Simulation summary

Within GFN1-xTB (tight binding), Mo2WNbS8 [No. 156] (biaxially strained by -1% in the (0001) plane) is found to have a cell volume per atom of 17 Å3/atom. WZ InP (biaxially strained by -3% in the (11-20) plane) was studied in HSE06@PBE, where its computed smallest valence-to-conduction band gap at the same k-point equals 1.540 eV. Experimentally, InP (P63mc) has a band gap of 1.42 eV (nanostructure, 300 K, photoluminescence). Within DFT (PBE), YGa2N3 [Immm] is found to have a cell volume per atom of 12 Å3/atom. cubic CsGeBr3 was studied in rev-vdW-DF2, where its cell volume per atom equals 34 Å3/atom. HfSSe [P3m1] (P3m1 order with 50% unlike pairs) was studied in DFT (r2SCAN), where its computed band gap equals 1.0 eV. ReTe2 [P63/mmc] was studied in LDA (VWN), where its N(E) within ~0.2 eV of E_F equals 0.914 states/eV per atom. Within mBJ, Cu3TeS3Cl [No. 160] ([1-100], [11-20] shear strain component = +4.5%) (remark: doubtful) is found to have a harmonic mean of the directional hole effective masses of 1.102 m_0. γ-Si3N4 (biaxially strained by -1.2% in the (001) plane) was studied in GFN1-xTB (tight binding), where its computed smallest valence-to-conduction band gap at the same k-point equals 4.522 eV. As measured, unstrained Si3N4 (γ, spinel, Fd-3m) has a band gap of 5.05 eV. PdNi3 [P4/mmm] (-3.6% uniaxial strain along [110]) was studied in LDA (VWN), where its net magnetic moment μ equals 0.5 Bohr magnetons per atom. Experimentally, unstrained Ni0.75Pd0.25 (alloy, Fm-3m) has a saturation moment per atom of 0.59 μB. Within DFT (PBE), Sn7C [No. 215] (biaxially strained by -4.5% in the (001) plane) (remark: without LO-TO splitting) is found to have an ω_max(Γ) of 435 1/cm. Within SevenNet-l3i5 (machine-learned potential), AlNiCu2 [No. 225] (under 6 GPa pressure) is found to have a cell volume per atom of 12 Å3/atom. Within DFT (r2SCAN), Ti2CN [No. 123] is found to have a cell volume per atom of 10 Å3/atom. elpasolite-type InAgCs2F6 (uniaxially strained by +3% along [001]) was studied in DFT (PBEsol), where its strain-induced change in total energy equals 1.898 meV atom⁻¹ and its uniaxial stress (tension positive) equals 0.985 GPa. Within DFT (PBEsol), rock-salt PbTe [Fm-3m] (remark: doubtful) is found to have a mean electronic dielectric constant ε_∞ of 30.33 and a static refractive index n(0) averaged over directions of 5.507. Measurements on PbTe (Fm-3m) find an electronic permittivity of 32.8 and a refractive index of 5.7 (rock salt, 300 K). NbTaN2 [No. 174] (uniaxially strained by -4.5% along [0001]) was studied in DFT (PBE), where its a equals 5.285 Å, its lattice constant c equals 5.575 Å, its mass density equals 11.15 g/cm^3, its avg. NN distance r_NN equals 2.085 Å, its min. Ta–1NN distance equals 2.053 Å and its maximum first-shell bond length around tantalum equals 2.141 Å. Within DFT-LDA, Li2NbAsO6 [R3] is found to have an enthalpy of formation of -2.3 eV/atom.